DFT results

| compound | space group | system | lab value | theory | remark | result |
|---|---|---|---|---|---|---|
| Sr2P | R-3m | (10-11) surface, 11.2 Å film | - | PBEsol | - | E_surf 0.50 J/m^2 |
| InGa2PSb2(010) surface | Cm | film thickness 4.2 Å | - | HSE06 | - | average nearest-neighbor distance ⟨dNN⟩ 2.452 Å; slab thickness d between the centres of the outermost atoms 3.000 Å; smallest interatomic separation 2.295 Å |
| Cu7Sn | Fm-3m | point defect Cu_Sn (q = 0), supercell size: 32 atoms, chemical potential limit: Sn-rich | - | HSE06 | doubtful: it includes the strain energy of another functional's geometry | formation energy -0.09 eV |
| SrMg2As2(11-20) surface | P-3m1 | film thickness 17.6 Å | - | HSE06 | - | calculated Eg^dir 1.951 eV |
| Sc4Pt2PdAg | R-3m | neutral Ag vacancy, 32-atom cell, from the pure elements | - | BEEF-vdW | doubtful: it includes the strain energy of another functional's geometry | formation energy 0.47 eV |
| Sc8C3O | R-3m | point defect W_Sc (next to 3 C), substitution level 1/16 | - | PBEsol | - | ΔE_sub 0.47 eV |
| cubic ZrAl3 | - | point defect Hf_Zr, substitution level 1/8 | - | r2SCAN | - | electronic density of states near the Fermi level (within about 0.4 eV) 0.402 states/eV per atom |
| Ni2Al5 | C2/c | - | - | PBEsol | - | compression modulus 118 GPa |
| La2Y3LuO9 | P3m1 | point defect V_La (q = 0) (site 1 of 2), supercell of 45 atoms | - | PBE0 | - | calculated width of the largest electronic gap close to EF 4.707 eV; calculated highest occupied to lowest unoccupied eigenvalue gap 0.884 eV; net spin magnetization integrated over the cell 3 μB; largest local spin magnetic moment μ_spin 0.621 μB |
| Ag2CuSnSe4 | I-4 | point defect Ag_i (q = 0), 32-atom supercell, referenced to the pure elements | - | GAM | doubtful: it includes the strain energy of another functional's geometry | formation energy 0.77 eV |
| TiNi4Cu3 | Fmmm | point defect Ta_Ti, substitution level 1/4 | - | PBEsol | - | ΔE_sub 0.47 eV |
| HfTiN2 | I41/amd | - | - | r2SCAN+rVV10 | - | calculated electronic band gap 0.00 eV |
| SrAuBiSe3(010) surface | P21/m | film thickness 12.2 Å | - | HSE06 | - | calculated Eg^dir 1.837 eV |
| Ti2As | - | film, in (001) orientation,, thickness of about 14 Å, with substitution of the outermost Ti by V | - | TM | - | electronic density of states near the Fermi level (within about 0.2 eV) 0.776 states/eV per atom |
| Ca3MgPd8 | R3m | point defect Ti_Ca (next to 3 Ca, 1 Mg and 12 Pd), substitution level 1/12 | - | MACE-MPA-0 (machine-learned potential) | - | ΔE_sub 1.64 eV |
| Hf3Co4Si4 | Immm | - | - | PBEsol | - | electronic density of states near the Fermi level (within about 0.4 eV) 0.647 states/eV per atom |
| face-centered cubic Pt(311) surface | - | film thickness 9.5 Å | - | r2SCAN+SOC | - | electronic density of states near the Fermi level (within about 0.2 eV) 1.564 states/eV per atom |
| Cd3Zn2Se4Te | Imm2 | point defect V_Se (q = 0) (next to 3 Cd and 1 Zn), 30-atom supercell, referenced to the pure elements | - | PBEsol | doubtful: it relaxed to a cell whose proportions differ from the given one's by over 8% | formation energy 2.54 eV |
| In7GaAs6Sb2 | Pm | - | - | r2SCAN+D3(BJ)+SOC | - | formation energy from the elements -0.31 eV atom⁻¹ |
| β-BaV2P4O14 | - | - | a = 6.269, b = 7.864, c = 6.159 Å (on the paper's own axes) | PBEsol | - | a-axis lattice constant 6.155 Å; b 6.269 Å; lattice parameter c 7.892 Å |
| Sc4GeTe3 | Cmmm | Sb substituting for Ge, 1 in 4 | - | PBEsol | - | ΔE_sub 0.03 eV |
| Pb6S3Se2Te | P-3m1 | - | - | HSE06 | - | a-axis lattice constant 4.330 Å; lattice parameter c 21.24 Å |
| Cu2C3S3 | P-1 | Mg substituting for S (site 1 of 3), 1 in 12 | - | WC | - | electronic density of states near the Fermi level (within about 0.4 eV) 0.163 states/eV per atom |
| Ca2AlCrF10 | P-1 | - | - | MS0 | - | largest local spin magnetic moment μ_spin 2.817 μB |
| Ti4MoC4(100) surface | I4/m | film thickness 6.8 Å | - | r2SCAN | - | average nearest-neighbor distance ⟨dNN⟩ 2.029 Å; slab thickness d between the centres of the outermost atoms 6.107 Å; smallest interatomic separation 1.950 Å |
| rock-salt YN | - | - | band gap 1.5 eV | optB88-vdW+SOC | - | calculated width of the largest electronic gap close to EF 0.238 eV; calculated highest occupied to lowest unoccupied eigenvalue gap 0.238 eV |
| RbSbTe2 | R-3m | point defect F_i (q = 0), supercell of 28 atoms | - | r2SCAN | - | max. displacement of host atoms 0.130 Å |
| Sn4Ge6S2Te7Se | Pm | - | - | HSE06 | - | onset of the high-absorption region (α ≥ 10/μm) 1.009 eV; reflectance at 589 nm 72.80 %; refractive index n (λ = 589 nm) 5.764; k (589 nm) 6.246; refractive index n (λ = 193 nm) 1.198; k (193 nm) 2.197 |
| Hf5TaRu6 | Immm | neutral Ta-on-Hf antisite (site 1 of 3), 24-atom cell | - | vdW-DF-cx | - | electronic density of states near the Fermi level (within about 0.4 eV) 0.629 states/eV per atom |
| Fe4Co3Pd | I4/mmm | (100) surface, 5.8 Å film | - | HSE06 | - | calculated electronic band gap 0.00 eV |
| CdSnTe2 | P4/mmm | - | - | MACE-MPA-0 (machine-learned potential) | - | Voigt–Reuss–Hill shear modulus 19.51 GPa; VRH Young's modulus 50.16 GPa; ΔE_mix vs. Fm-3m SnTe and Fm-3m CdTe -0.564 meV/atom; Poisson's ratio (Voigt–Reuss–Hill average) 0.286; longitudinal wave velocity of the polycrystalline aggregate 3.146 km s⁻¹; polycrystalline transverse sound velocity 1.723 km s⁻¹ |
| ordered Ga0.8Al0.2As(100) surface | Imm2 | film thickness 6.0 Å | Ga0.8Al0.2As (alloy, F-43m): band gap 1.7 eV (film, host layers of quantum well solar cell) | HSE06@PBE | - | calculated electronic band gap 0.88 eV |